At the DFT-PBEsol level, CdFeMg2O4 [P4/mmm, no. 123] (at 10 GPa) shows a net magnetic moment μ of 0.37 μ_B/atom. At the DFT-PBE level, N2NbTi [C2/m, no. 12] (-3% biaxial strain in the (001) plane) shows an average DOS within approximately ±0.4 eV of the Fermi level of 0.417 states/eV per atom. According to DFT-PBEsol, ZrSiO4 [Cmmm] has a theoretical band gap Eg of 1.16 eV. In the lab, ZrSiO4 (body-centred tetragonal, I41/amd) shows a band gap of 6.5 eV (approximate). According to PBEsol+D3(BJ), a sheet of MgZnAsCl (+1% biaxial strain in its plane) has a theoretical band gap Eg of 0.80 eV. At the DFT-PBEsol level, 4H-germanium (+1.5% biaxial strain in the (10-10) plane) shows a volume of 23.5 A^3/atom. In the lab, unstrained Ge (Fd-3m) shows a volume of 22.63 Å³/atom (298 K, diffraction). According to PBE+D3(BJ), S8Sn3V [P2/m, no. 10] has a net magnetic moment μ of 0.06 μ_B/atom. According to DFT-r2SCAN, Fe5Co4Pt [P4/mmm] has a net magnetic moment μ of 2.24 μ_B/atom. According to DFT-PBE, ordered BaZr0.5Ti0.5O3 [Fm-3m, no. 225] (-1% uniaxial strain along [111]) (remark: doubtful: the result may have an error that comes from the set-up or the analysis) has an electron effective mass of 0.63 m₀. According to GW (G0W0@PBEsol), Al2AsInP2 [Imm2, no. 44] has a theoretical min. direct gap of 1.803 eV. According to DFT-PBEsol, ordered Ta0.5Nb1.5Se3 [Pm, no. 6] has an a-axis lattice constant of 6.507 Å, a b-axis lattice constant of 3.373 Å, a unit-cell edge length c of 9.128 Å, a mass per unit volume of 7.963 g/cm^3, a mean nearest-neighbour (NN) spacing of 2.563 Å and a β (conventional cell) of 103.6 deg. According to DFT-r2SCAN, ordered SnS0.75SeTe0.25 [P3m1, no. 156] has an average DOS within approximately ±0.4 eV of the Fermi level of 0.331 states/eV per atom. According to DFT-PBE, Al2CMgSi [P3m1, no. 156] (at 3 GPa) has an average DOS within approximately ±0.2 eV of the Fermi level of 0.182 states/eV per atom.